First-principles data

AlFe [#221], (001) biaxial strain, ε = +2.4% by CHGNet 0.3.0 (machine-learned potential) -> volume 12.1 Å³/atom; vs observed: unstrained AlFe (Pm-3m): volume = 12.32 Å³/atom (diffraction)
NaRbH2O2 [#6], (001) biaxial strain, ε = +3% by DFT-PBE -> volume 18.1 Å³/atom
PbTiO2S [Pmm2], at 6 GPa by DFT-PBEsol -> volume 14.7 Å³/atom
AlGaIn2N4 [#82], (001) biaxial strain, ε = +1.5% by GFN1-xTB (tight binding) -> volume 14.9 Å³/atom
PdSr2O3 [#71], (100) biaxial strain, ε = +0.75% by MACE-MPA-0 (machine-learned potential) -> volume 15.8 Å³/atom; vs observed: unstrained PdSr2O3 (Immm): volume = 15.10 Å³/atom (diffraction)
ZnMnOTe [#156] by CHGNet 0.3.0 (machine-learned potential) (remark: doubtful: it relaxed to a cell whose proportions differ from the given one's by over 8%) -> volume 20.6 Å³/atom
cubic ZrO2 by SevenNet-l3i5 (machine-learned potential) -> volume 11.4 Å³/atom; vs observed: volume = 10.99 Å³/atom (diffraction)
Ga2CdSe4 [#1] by PET-OMat-S (machine-learned potential) -> volume 26.8 Å³/atom; vs observed: Ga2CdSe4 (I-4): volume = 25.28 Å³/atom (diffraction)
AlMn2B2 MAB phase, under uniaxial strain of -1.2% in the [100] direction by CHGNet 0.3.0 (machine-learned potential) -> volume 9.2 Å³/atom; vs observed: unstrained AlMn2B2 (Cmmm): volume = 9.35 Å³/atom (diffraction)
WTa [#67], (100) biaxial strain, ε = +1% by PET-OMAD-S (machine-learned potential) -> volume 16.8 Å³/atom
RuZr3Hf3N7 [#107] by PET-OMAD-S (machine-learned potential) -> volume 11.4 Å³/atom
In3P2As [Cm], Cm order with 50% unlike pairs by GFN1-xTB (tight binding) -> volume 27.1 Å³/atom